First-principles data

We ran GGA-PBEsol on MgInLi2 in Fm-3m (P = 2 GPa) (remark: doubtful) and found that its mean Fermi speed is 10.21 10⁵ m/s.
We ran r2SCAN+D3(BJ) on Sn2NbS5Se in P3m1 and found that its density of states within about 0.2 eV of the Fermi energy is 0.273 states/eV per atom.
When SnSi4C5 in P3m1 is calculated with PET-OMat-S (machine-learned potential), the formation energy per atom is 0.05 eV/atom.
When AlGa3O6 in Cm (-3.6% uniaxial deformation along [010]) is calculated with GGA-PBE, the volume per atom is 10.5 Å³/atom.
When CoZnOS in P3m1 is calculated with GGA-PBEsol, the lattice parameter along the a axis is 3.439 Å, the cell parameter along the c axis is 5.707 Å, the calculated density is 4.898 g/cc, the ⟨dNN⟩ is 2.041 Å, the minimum first-shell coordination distance d_min of S is 2.228 Å and the largest S–ligand distance in the first coordination shell is 2.246 Å.
When a sheet of Sb6SSe4Te4 is calculated with r²SCAN, the lattice parameter along the a axis is 7.173 Å, the b lattice parameter is 12.43 Å, the ⟨dNN⟩ is 2.900 Å and the geometric thickness (center to center of the outermost atoms) is 7.094 Å.
We ran r2SCAN+SOC on Li2Sr6SbAsO12 in R-3 (+1.6% biaxial strain in the (11-20) plane) (remark: doubtful) and found that its hole conductivity effective mass (directional harmonic mean) is 2.233 m0.
We ran revTPSS on ramsdellite MnO2 in Pnma and found that its hole conductivity effective mass (directional harmonic mean) is 1.919 m0 and its largest on-site spin moment is 2.669 Bohr magnetons. Measurements on MnO2 (P42/mnm) find an ordered moment of 2.34 μB (for Mn).
We ran rev-vdW-DF2 on In2NP in P-6m2 and found that its formation energy per atom is 0.69 eV/atom.
When Ta2ZrHfO8 in Pm is calculated with GGA-PBEsol, the volume per atom is 10.9 Å³/atom.
When Ni6FeMn in P4/mmm ((001) in-plane biaxial strain of -0.75%) is calculated with GGA-PBE, the volume per atom is 11.2 Å³/atom.
We ran RPBE+D3 on Si2CO6 in C222 and found that its computed Eg is 6.15 eV.
When Pt2GeSi in Pmma is calculated with PET-OMat-S (machine-learned potential), the bulk modulus is 156 GPa.
We ran DFT-LDA on SbFeO3 in R3m (+4.5% uniaxial deformation along [1-100]) and found that its total magnetic moment per atom is 0.50 μ_B/atom.
When Mg5S3SeTe in Imm2 is calculated with DFT-LDA, the electron effective mass is 0.21 m0.
We ran GGA-PBEsol on InSc2N3 in C2/m (+1.8% [010]/[001] shear strain) and found that its energy relative to the unstrained structure is 1.474 meV per atom and its τ is 2.243 GPa.